DFT results

crystal & space group & case & functional & remark & result & experiment \\
\hline
BiNaO$_{6}$Ti$_{2}$ & Cmm2 & on the lattice of NaBiSn2O6 & mBJ & doubtful & effective mass of electrons 1.41 mₑ & - \\
Pt$_{4}$Si$_{4}$TiZr$_{2}$ & Immm & +2.4% uniaxial strain along [010] & MACE-MPA-0 (machine-learned potential) & - & elastic strain energy 5.793 meV atom⁻¹; uniaxial tensile stress (negative in compression) 4.613 GPa & - \\
O$_{4}$S$_{3}$Sn$_{4}$Te & I4mm & - & r²SCAN+D3(BJ) & - & mass density 6.209 g/cm^3; mean nearest-neighbour (NN) spacing 2.402 Å; a 5.010 Å; lattice parameter c 16.25 Å; average distance from the Sn site to its 4 nearest neighbors 2.165 Å & - \\
La$_{5}$Pb$_{3}$Zn & P6$_{3}$/mcm & +0.8% biaxial strain in the (0001) plane & r2SCAN & - & ε$_{⊥}$ (normal to the (0001) plane) -0.749 % & - \\
UIn3 & Pm-3m & - & LDA & - & calculated bandgap energy 0.0 eV & band gap = 0 eV (a metal, no gap) \\
CoPd$_{2}$Sc & P4/mmm & - & PBEsol & - & bulk modulus B 163 GPa & - \\
In4NAs2Sb & R3m & - & MS-PBEl & doubtful: it includes the strain energy of another functional's geometry & heat of formation 0.1 eV per atom & - \\
fluorite-type AuIn$_{2}$ & - & +5.4% shear strain between [001] and [110] & PBEsol & - & shearing stress (τ) 1.487 GPa & - \\